CsCl-type CsF [Pm-3m] by DFT (PBEsol) => volume per atom 23 Å^3/atom; vs expt.: CsF (Fm-3m): volume 27.11 Å³/atom (diffraction)
Sb$_{2}$WO$_{6}$ [Aea2], -2% biaxial strain in the (010) plane by PET-OMat-S (machine-learned potential) (remark: doubtful: it relaxed to a cell whose proportions differ from the given one's by over 8%) => strain energy E$_{s}$ 6.196 meV per atom, average in-plane stress (tensile positive) -3.570 GPa
LiSrLaZr$_{3}$O$_{9}$ [P3m1] by DFT (PBE) => volume per atom 15 Å^3/atom
Pb2SrZr3O9 [P4/mmm] by PW91 => computed direct gap E$_{g}$,dir 2.721 eV